Calculated properties

r2SCAN+U gives CsCeI4 in C2/c a net magnetization of 0.040 T. r2SCAN+U predicts that CsMn(HSO4)(SO4)·2H2O in P1, No. 1 has a net magnetization of 0.25 T. r2SCAN+U gives NaPuMoO4(SO4) in I-4 a net magnetization of 0.38 T. r²SCAN gives Li4MnSc3S8 in R-3m a net magnetization of 0.17 T and a P(EF) of 100 %. r2SCAN+U predicts that CuOsF6 in P-31c, No. 163 has a net magnetization of 0.34 T. r2SCAN+U gives Cu6CoF12 in P-1 a net magnetization of 0.053 T and a P(EF) of -100 %. r²SCAN predicts that Sc4CoAg3 in P4/mmm, No. 123 has a net magnetization of 0.052 T and a P(EF) of 0.0 %. r²SCAN gives YScNi10 in Pmmm, No. 47 a net magnetization of 0.29 T and a P(EF) of -51 %. r2SCAN+U predicts that K3CeNb2O8 in P-3m1 has a net magnetization of 0.045 T. r²SCAN gives Sr5Zn3 in I4/mcm, No. 140 a net magnetization of 0.013 T and a P(EF) of -19 %. r²SCAN predicts that TaNb14Fe in P4/mmm has a net magnetization of 0.042 T and a P(EF) of -11 %. r2SCAN+rVV10 predicts that C22H24CuN4O4 in P-1 has a net magnetization of 0.023 T. r²SCAN gives LiMgPdSn-type FeCoRuSi a net magnetization of 1.22 T and a P(EF) of 91 %. In the lab, it shows a saturation moment per atom of 1.2 μB (5 K, isothermal magnetisation). r²SCAN gives TiV2Co in Immm, No. 71 a net magnetization of 0.14 T and a P(EF) of 41 %. r²SCAN gives Y3MgNi14 in R3m a net magnetization of 0.20 T and a P(EF) of -44 %. r²SCAN predicts that SrCa3Rh8 in R3m, No. 160 has a net magnetization of 0.11 T and a P(EF) of -35 %. r²SCAN gives Ti2NbPtN in P4/mmm a net magnetization of 0.15 T and a P(EF) of 29 %. r²SCAN gives NaCa2PuS4 in P2/m, No. 10 a net magnetization of 0.31 T. r²SCAN gives NaCu2U2S6 in P-1, No. 2 a net magnetization of 0.14 T. r²SCAN predicts that La3B4 in Immm, No. 71 has a net magnetization of 0.002 T and a P(EF) of 1 %. r2SCAN+U+rVV10 predicts that Tl3MnIn3Cl8 in R-3m, No. 166 has a net magnetization of 0.12 T. r²SCAN gives Sc12Ni5Bi in Immm, No. 71 a net magnetization of 0.048 T and a P(EF) of 12 %. r²SCAN gives YSc2Ni9 in R-3m a net magnetization of 0.14 T and a P(EF) of -44 %. r²SCAN gives KLi4Pd3F12 in Im-3, No. 204 a net magnetization of 0.053 T and a P(EF) of -100 %. r²SCAN predicts that LaAmO4 in R-3m has a net magnetization of 0.56 T and a P(EF) of 100 %. r²SCAN gives Sc2TiNbGe2 in P-4m2, No. 115 a net magnetization of 0.053 T and a P(EF) of 33 %. r2SCAN+U gives MnFeO4 in P2/c a net magnetization of 1.43 T and a P(EF) of 100 %. r2SCAN+U+rVV10 predicts that Cs3SrCr2Br9 in P-3m1, No. 164 has a net magnetization of 0.19 T and a P(EF) of 100 %. r2SCAN+U predicts that V4O5F7 in P1, No. 1 has a net magnetization of 0.18 T. r²SCAN predicts that Y3Fe6Co2Ni in R-3m, No. 166 has a net magnetization of 1.10 T and a P(EF) of -38 %. r2SCAN+rVV10 predicts that Rb3AgMg2Br9 in P-3m1, No. 164 has a net magnetization of 0.026 T and a P(EF) of -58 %. r2SCAN+U gives LiVHP3O10 in P2/c, No. 13 a net magnetization of 0.11 T.